Calculated properties

- RuIr (P-6m2), (11-20) surface, 4.1 Å film: GGA-PBE (remark: doubtful: it includes the strain energy of another functional's geometry) E_surf 3.22 J m⁻²
- ordered InSe0.5S0.5 (P-3m1, No. 164), atomically thin sheet, 2 layers: DFT-LDA orientationally averaged effective hole mass (harmonic average) 1.773 m_e
- B2CTe (R3m, No. 160), substitutional As on the Te site, 14.3% As: rev-vdW-DF2 mean density of states in a window of roughly ±0.4 eV centred on EF 0.175 states/eV per atom
- cobalt monophosphide (001) surface (Pnma, No. 62), 5.5 Å film: GGA-PBE mean density of states in a window of roughly ±0.2 eV centred on EF 0.672 states/eV per atom
- 3R-molybdenum diselenide (R3m, No. 160), atomically thin sheet, 3 layers: vdW-DF-C09 (remark: doubtful) IP 5.23 eV
- indium (10-11) surface (R-3m, No. 166), 8.6 Å film: r²SCAN mean density of states in a window of roughly ±0.2 eV centred on EF 0.431 states/eV per atom
- fcc titanium (110) surface, 17.2 Å film: spline MEAM (force field) E_surf 1.67 J m⁻²; vs measured: Ti (phase not stated): mean surface energy 1.69 J/m² (at melting point)
- hafnium oxide (001) surface (Pbca, No. 61), 10.1 Å film: optB88-vdW IP 7.60 eV
- GeBi2Te4, neutral Ge vacancy defect in a sheet, under +1% of biaxial strain in its plane, 28-atom cell: PW91 work function 5.29 eV
- InCu3O2 (R-3m), (0001) surface, 9.7 Å film: DFT-LDA (remark: doubtful: it includes the strain energy of another functional's geometry) E_surf 0.37 J m⁻²
- Ga2NP (P3m1, No. 156), under -2% of biaxial strain in the (0001) plane: GGA-PBE mean density of states in a window of roughly ±0.4 eV centred on EF 0.083 states/eV per atom
- rhombohedral antimony (R-3m, No. 166): DFT-LDA cell volume per atom 29.8 Å^3/atom; vs measured: volume 29.99 Å³/atom (78 K, diffraction)
- ordered Sr1.5Ca0.5PbTiO6 (P-4, No. 81): PBEsol+U effective mass of electrons 0.41 m_e
- ilmenite (TiFeO3): r²SCAN cell volume per atom 10.3 Å^3/atom; vs measured: volume 10.53 Å³/atom (diffraction)
- ordered InSb0.75As0.25 (P-43m, No. 215): GGA-PBE highest Gamma-point phonon wavenumber of the calculated cell 179.9 cm^-1, energy relative to the composition-weighted average of InSb and InAs in their F-43m forms 14.83 meV atom⁻¹
- Mg2PCl (11-20) surface (P-6m2, No. 187), 4.5 Å film: PBE0@PBE calculated minimum vertical band gap 3.823 eV
- ordered Ga0.75Al0.25N (010) surface (Cm, No. 8), 4.7 Å film: DFT-LDA calculated minimum vertical band gap 1.514 eV; vs measured: Ga0.75Al0.25N (alloy, P63mc): band gap 3.95 eV (film, 106 nm, 300 K, spectroscopic ellipsometry)
- cubic rubidium zinc fluoride, substitutional Al on the Zn site, 1 in 8: PET-OMat-S (machine-learned potential) ΔE_sub -3.06 eV
- In2NP (Pmc21), (110) surface, 6.6 Å film: GGA-PBEsol conduction band minimum below the vacuum level 4.32 eV
- In2Ga3As4Sb (R3m): GGA-PBEsol (remark: without LO-TO splitting) highest optical phonon frequency at Γ 251 cm^-1
- B2AsSb (R3m), (11-20) surface, 5.3 Å film: DFT-LDA calculated electronic band gap 0.00 eV
- TaSiC2 (P63mc, No. 186): GGA-PBEsol cell volume per atom 12.2 Å^3/atom
- cubic diamond (carbon), substitutional Si dopant, 1 in 32: GGA-PBEsol calculated widest band gap in the vicinity of the Fermi level 3.592 eV, calculated highest occupied to lowest unoccupied eigenvalue gap 3.592 eV; vs measured: C (diamond, Fd-3m): band gap 5.47 eV (undoped)
- aluminum phosphate (001) surface (P21, No. 4), 4.5 Å film: HSE IP 9.60 eV